Calculated properties

DFT (r2SCAN) predicts that caesium silver antimony bromide double perovskite ((001) biaxial strain, ε = -3%) has an atomic volume of 34 Å³/atom. PET-MAD-S 1.6+D3(BJ) (machine-learned potential) gives tetragonal ordered Hf₀.₂₅Zr₀.₇₅O₂ (space group P4̄m2, no. 115) (+1% uniaxial deformation along [110]) an atomic volume of 11 Å³/atom. rigid-ion Morse (force field) predicts that orthorhombic ordered Ge₀.₅Si₀.₅O₂ (space group Cmmm, no. 65) ((001) biaxial strain, ε = -0.75%) has an atomic volume of 9 Å³/atom. Tersoff (force field) gives trigonal ordered Ge₀.₆₂₅Si₀.₃₇₅ (space group P3m1, no. 156) ((0001) biaxial strain, ε = +0.5%) an atomic volume of 22 Å³/atom. SevenNet-0 (machine-learned potential) gives tetragonal Sr₂TiRuO₆ (space group I4/m, no. 87) ((110) biaxial strain, ε = -2%) an atomic volume of 12 Å³/atom. RPBE gives rhombohedral potassium metaarsenite (KAsO₂) (space group R3̄m, no. 166) an atomic volume of 16 Å³/atom. In the lab, KAsO2 (Pbcm) shows a volume of 18.03 Å³/atom (diffraction). DFT (PBE) gives orthorhombic TiNbO₄ (space group Imm2, no. 44) an atomic volume of 18 Å³/atom. rev-vdW-DF2 gives Zr4SSe6Te (space group P3m1) an atomic volume of 26 Å³/atom. MACE-MPA-0+D3(BJ) (machine-learned potential) predicts that trigonal ordered ScIn₀.₅Ga₀.₅O₃ (space group P3̄m1, no. 164) has an atomic volume of 12 Å³/atom. GFN1-xTB (tight binding) gives ScB3N4 (space group Imm2) (at 3 GPa) an atomic volume of 8 Å³/atom. DFT (r2SCAN) gives orthorhombic ZnGa₄ (space group Ccce, no. 68) (remark: doubtful) an atomic volume of 18 Å³/atom. PET-MAD-S 1.6 (machine-learned potential) predicts that cubic calcium difluoride (CaF₂) (space group Fm3̄m, no. 225) has an atomic volume of 13 Å³/atom. In the lab, CaF2 (Fm-3m) shows a volume of 13.59 Å³/atom (diffraction). DFT (r2SCAN) predicts that tetragonal SrLaInO₄ (space group I4mm, no. 107) has an atomic volume of 15 Å³/atom. DFT (PBE) gives rhombohedral ordered Mg₀.₇₅Zn₀.₂₅O (space group R3̄m, no. 166) an atomic volume of 10 Å³/atom. SCAN predicts that layered LiNiO2 (space group R-3m) (+3.6% biaxial strain in the (0001) plane) has an atomic volume of 9 Å³/atom. DFT (PBEsol) predicts that tetragonal Ru₂PtNi (space group P4mm, no. 99) ((001) biaxial strain, ε = +2.4%) has an atomic volume of 13 Å³/atom. DFT (PBEsol) gives NaCl-type zinc monosulfide an atomic volume of 16 Å³/atom. Measurements on ZnS (4-layer polytype, P63mc) find a volume of 19.81 Å³/atom (diffraction). DFT (PBE) gives orthorhombic zirconium orthogermanate (ZrGeO₄) (space group Cmmm, no. 65) an atomic volume of 11 Å³/atom. As measured, ZrGeO4 (I41/a) has a volume of 10.41 Å³/atom (diffraction). PBE+D3(BJ) gives orthorhombic Sb₂SSeI₂ (space group Pmn2₁, no. 31) an atomic volume of 30 Å³/atom. PET-OMat-S (machine-learned potential) predicts that trigonal ordered Hg₀.₂₅Zn₀.₇₅S₀.₅Te₀.₅ (space group P3m1, no. 156) has an atomic volume of 26 Å³/atom. PBEsol+D3(BJ) gives trigonal In₅AlAs₆ (space group P3m1, no. 156) an atomic volume of 27 Å³/atom. WC gives monoclinic PbGeI₄ (space group C2/m, no. 12) an atomic volume of 37 Å³/atom. PET-OMat-S (machine-learned potential) gives monoclinic ordered Sn₀.₄Si₀.₆C (space group Cm, no. 8) an atomic volume of 13 Å³/atom. DFT (PBE) predicts that orthorhombic ordered Sn₀.₇₅Ge₀.₂₅O₂ (space group Cmmm, no. 65) has an atomic volume of 12 Å³/atom. DFT (PBE) predicts that Ge3S2Se (space group Immm) has an atomic volume of 21 Å³/atom. PET-OMat-S (machine-learned potential) gives vacancy-ordered double perovskite cesium hexaiodoplatinate(IV) an atomic volume of 45 Å³/atom. Measurements on it find a volume of 40.73 Å³/atom (diffraction). DFT (PBEsol) gives rhombohedral ordered In₀.₅GaAl₀.₅Se₃ (space group R3, no. 146) ((0001) biaxial strain, ε = +1.6%) an atomic volume of 22 Å³/atom. DFT (LDA) predicts that InGaPAs (space group R3m) (+1.5% biaxial strain in the (0001) plane) has an atomic volume of 24 Å³/atom. PBE+D3(BJ) gives monoclinic ordered Sn₀.₅Ge₀.₅S₀.₅Se₁.₅ (space group Pm, no. 6) ((001) biaxial strain, ε = +1.6%) an atomic volume of 23 Å³/atom. DFT (PBEsol) predicts that monoclinic In₄SiO₈ (space group C2/m, no. 12) has an atomic volume of 13 Å³/atom. DFT (PBEsol) gives EuPdCdZn (space group F-43m) an atomic volume of 20 Å³/atom. DFT (PBEsol) gives anti-CdCl2-type dicesium oxide ((0001) biaxial strain, ε = -2.25%) an atomic volume of 33 Å³/atom. When unstrained Cs2O (R-3m) is measured, the volume is 33.10 Å³/atom (diffraction).